First-principles data

We ran r²SCAN with HSE06 band edges on a F vacancy defect (Vac_F) in titanite-type AlCaSiO₄F (growth conditions most conducive to defect formation) and found that its formation energy in the +1 charge state with the Fermi level at the valence band maximum is -2.34 eV, its formation energy in the 0 charge state with the Fermi level at the valence band maximum is 2.03 eV and its formation energy in the -1 charge state with the Fermi level at the valence band maximum is 7.21 eV.
We ran r²SCAN+rVV10 with HSE06 band edges on an Al vacancy defect (Vac_Al) in indium aluminum antimonide InAl₃Sb₄ (space group #215) (remark: further charges may be stable) and found that its zero-phonon line energy E_ZPL for capture of an electron by the defect with charge -1 is 0.81 eV, its relaxation energy E_rel (electron capture, initial charge -1) is 0.13 eV, its mean phonon energy E_ph for capture of an electron by the -1 charge state is 20 meV, its S (Huang–Rhys, lower bound) for e⁻ capture at q = -1 is 6.4, its classical ΔE_b for nonradiative electron capture at charge -1 is 0.94 eV and its E_em (radiative e⁻ capture, initial charge -1) is 0.69 eV.
When the (001) face of zinc manganese oxide Zn₃Mn₃O₈ (space group #12) (a half layer of Mn termination above Zn) is calculated with r2SCAN meta-GGA, the μ_loc (topmost Mn atoms) is 3.77 Bohr magnetons.
We ran r2SCAN meta-GGA on ferroelectric TaLiO₃ and found that its ΔH_f is -2.95 eV per atom. Experiment gives it a formation enthalpy of -1416 kJ/mol (rhombohedral, powder, 298 K, oxide melt solution calorimetry with thermochemical cycle).